Calculated properties

PET-OMAD-S (machine-learned potential) gives ZrGeO4 (space group I41/a) an elastic constant C44 of 73.64 GPa, a Poisson's ratio (Hill average) of 0.319, a longitudinal speed of sound in a polycrystal of 7.452 km/s, a transverse speed of sound in a polycrystal of 3.840 km/s and an elastic Debye temperature of 586.7 K. Stillinger-Weber (force field) predicts that ZnHgSe2 (space group P3m1) has an elastic constant C44 of 17.43 GPa, a Poisson's ratio (Hill average) of 0.331, a longitudinal speed of sound in a polycrystal of 3.574 km/s, a transverse speed of sound in a polycrystal of 1.798 km/s and an elastic Debye temperature of 204.5 K. Experiment gives MgB2 (P6/mmm) a Poisson's ratio of 0.183 (ceramic, resonant ultrasound spectroscopy) and a Debye temperature of 750 K (calorimetric, from zero-field background analysis, specific heat). PET-OMAD-S (machine-learned potential) gives hexagonal magnesium diboride an elastic constant C44 of 67.89 GPa, a highest zone-centre vibration of the computed cell of 775.5 cm⁻¹, a Poisson's ratio (Hill average) of 0.185, a longitudinal speed of sound in a polycrystal of 10.84 km/s, a transverse speed of sound in a polycrystal of 6.740 km/s and an elastic Debye temperature of 1045 K. r2SCAN gives TaWMo2 intermetallic (space group Fm-3m, No. 225) an elastic constant C44 of 100.4 GPa, a Poisson's ratio (Hill average) of 0.305, a longitudinal speed of sound in a polycrystal of 5.480 km/s, a transverse speed of sound in a polycrystal of 2.903 km/s and an elastic Debye temperature of 382.1 K. As measured, AgInTe2 (I-42d) has a longitudinal speed of sound of 3.159 km/s (diamond-like, ceramic, ultrasonic resonance interference), a transverse speed of sound of 1.5 km/s (at room temperature, by ultrasonic pulse-echo, on a polycrystal) and a Debye temperature of 155.9 K (extrapolated to 0 K). PBEsol predicts that silver indium telluride chalcopyrite has an elastic constant C44 of 20.20 GPa, a Poisson's ratio (Hill average) of 0.353, a longitudinal speed of sound in a polycrystal of 3.257 km/s, a transverse speed of sound in a polycrystal of 1.552 km/s and an elastic Debye temperature of 162.0 K. EAM (force field) gives D022 TaNi3 (space group I4/mmm, No. 139) an elastic constant C44 of 108.9 GPa, a Poisson's ratio (Hill average) of 0.325, a longitudinal speed of sound in a polycrystal of 5.172 km/s, a transverse speed of sound in a polycrystal of 2.632 km/s and an elastic Debye temperature of 385.1 K. LDA gives MoRu2Al intermetallic (space group Fm-3m, No. 225) an elastic constant C44 of 121.8 GPa, a Poisson's ratio (Hill average) of 0.339, a longitudinal speed of sound in a polycrystal of 6.456 km/s, a transverse speed of sound in a polycrystal of 3.184 km/s and an elastic Debye temperature of 445.8 K. PET-OMat-S (machine-learned potential) predicts that CoAgAl3 intermetallic (space group P3m1, No. 156) has an elastic constant C44 of 63.95 GPa, a Poisson's ratio (Hill average) of 0.266, a longitudinal speed of sound in a polycrystal of 6.039 km/s, a transverse speed of sound in a polycrystal of 3.411 km/s and an elastic Debye temperature of 452.1 K. PET-OMAD-S (machine-learned potential) predicts that the barium magnesium phosphide BaMg2P2 (space group P-3m1, No. 164) has an elastic constant C44 of 44.48 GPa, a Poisson's ratio (Hill average) of 0.218, a longitudinal speed of sound in a polycrystal of 5.544 km/s, a transverse speed of sound in a polycrystal of 3.328 km/s and an elastic Debye temperature of 377.1 K. SevenNet-0 (machine-learned potential) gives AgCuAl2 intermetallic (space group P3m1, No. 156) an elastic constant C44 of 37.51 GPa, a Poisson's ratio (Hill average) of 0.374, a longitudinal speed of sound in a polycrystal of 4.961 km/s, a transverse speed of sound in a polycrystal of 2.228 km/s and an elastic Debye temperature of 300.9 K. PET-OMat-S (machine-learned potential) predicts that Ga2AlP2N (space group I-4m2) has an elastic constant C44 of 70.53 GPa, a Poisson's ratio (Hill average) of 0.250, a Vickers hardness (empirical estimate) of 8.618 GPa, a longitudinal speed of sound in a polycrystal of 6.682 km/s, a transverse speed of sound in a polycrystal of 3.858 km/s and an elastic Debye temperature of 491.2 K. PBEsol predicts that the niobium vanadium carbide NbVC (space group P3m1, No. 156) has an elastic constant C44 of 19.40 GPa, a Drude plasma energy (mean over directions) of 2.711 eV, a Drude plasma energy (in the basal plane) of 2.681 eV, a Drude plasma energy (along c) of 2.769 eV, a resistivity times mean free path, ρλ (mean over directions) of 19.95 10⁻¹⁶ Ω m² and a resistivity times mean free path, ρλ (in the basal plane) of 19.95 10⁻¹⁶ Ω m². As measured, ZnO (P63mc) at ambient pressure has a longitudinal speed of sound of 6.33 km/s, a transverse speed of sound of 2.86 km/s (298 K) and a Debye temperature of 440 K (calorimetric, adiabatic calorimetry below 20 K). As measured, ZnO (hexagonal, P63mc) at ambient pressure has a Poisson's ratio of 0.358 (polycrystal, 293 K). PBEsol predicts that zinc-blende ZnO (under 9 GPa pressure) has an elastic constant C44 of 52.97 GPa, a Poisson's ratio (Hill average) of 0.422, a longitudinal speed of sound in a polycrystal of 6.117 km/s, a transverse speed of sound in a polycrystal of 2.241 km/s and an elastic Debye temperature of 339.0 K. PBEsol predicts that In2GaPAs2 (space group I-4m2, No. 119) has an elastic constant C44 of 42.50 GPa, a Poisson's ratio (Hill average) of 0.279, a Vickers hardness (empirical estimate) of 4.896 GPa, a longitudinal speed of sound in a polycrystal of 4.497 km/s, a transverse speed of sound in a polycrystal of 2.488 km/s and an elastic Debye temperature of 280.9 K. PBEsol gives Pb2SSe (space group P3m1, No. 156) an elastic constant C44 of 11.89 GPa. PBEsol gives Ti2CuAl intermetallic (space group I4/mmm, No. 139) an elastic constant C44 of 110.5 GPa, a Drude plasma energy (mean over directions) of 5.074 eV, a Drude plasma energy (in the basal plane) of 5.477 eV, a Drude plasma energy (along c) of 4.150 eV, a resistivity times mean free path, ρλ (mean over directions) of 7.138 10⁻¹⁶ Ω m² and a resistivity times mean free path, ρλ (in the basal plane) of 6.078 10⁻¹⁶ Ω m².